DFT results

crystal; symmetry; system; method; remark; result; experiment
trigonal ordered Ti0.5Zr0.5S2; P3m1, no. 156; +1.5% strain applied along the [11-20] axis; PET-MAD-S 1.6+D3(BJ) (machine-learned potential); -; wavenumber of the lowest-lying optical phonon at the Brillouin zone centre (negative if imaginary) 23.68 cm-1; -
triclinic SnZrHf2O8; P1, no. 1; +0.8% strain applied along the [001] axis; GGA-PBEsol; -; calculated Eg 3.45 eV; -
monoclinic ordered Ga0.75Al0.25N; Cm, no. 8; +3% (100) biaxial strain, out-of-plane dimension fixed; GGA-PBE; -; me* 0.17 m₀; -
hexagonal ReTiS4; P-6m2, no. 187; at 2 gigapascals; r2SCAN+rVV10; -; "density of states N(E) averaged over approximately EF ± 0.2 eV 0.478 states/eV per atom; spin polarization near the Fermi level 69.56 %; largest local magnetic moment (spin contribution) 0.610 μB"; -
quartz-type gallium orthoarsenate; -; biaxially strained by +3% in the (11-20) plane; GGA-PBE; -; "a-axis lattice constant 5.202 Å; cell parameter along the c axis 12.01 Å; crystal density 3.794 g/cm³; average nearest-neighbor distance ⟨dNN⟩ 1.743 Å; minimum first-shell distance around As 1.717 Å; longest As bond length in the first coordination shell 1.722 Å"; "unstrained GaAsO4 (P3121): a = 4.997, c = 11.386 Å (experimental value quoted from Cambon et al.); unstrained GaAsO4 (hexagonal, P3121): density 4.2 g/cm³ (calculated from X-ray cell)"
orthorhombic InCuSiO4; I212121, no. 24; at 3 gigapascals; r²SCAN; -; volume 11.5 A^3/atom; -
SnGeSeTe; -; sheet; HSE06@PBE; doubtful; ionisation energy 3.96 eV; -
trigonal W3TaS7Se; P3m1, no. 156; strained +4.5% in shear between [1-100] and [0001]; r²SCAN; -; density of states N(E) averaged over approximately EF ± 0.4 eV 0.169 states/eV per atom; -
trigonal MoTaS3Te; P3m1, no. 156; -; PBE+D3(BJ); -; heat of formation -0.80 eV atom⁻¹; -
rhombohedral RbGeI3; R3m; -3% biaxial strain in the (10-10) plane; HSEsol; -; calculated direct band gap 0.244 eV; -
rhombohedral SnGe4STe4; R3m, no. 160; -; MS2; -; calculated direct band gap 0.610 eV; -
orthorhombic Se (selenium); Pbam, no. 55; -; LDA; -; volume 21.5 A^3/atom; Se (P21/c): volume 29.81 Å³/atom (299 K, diffraction)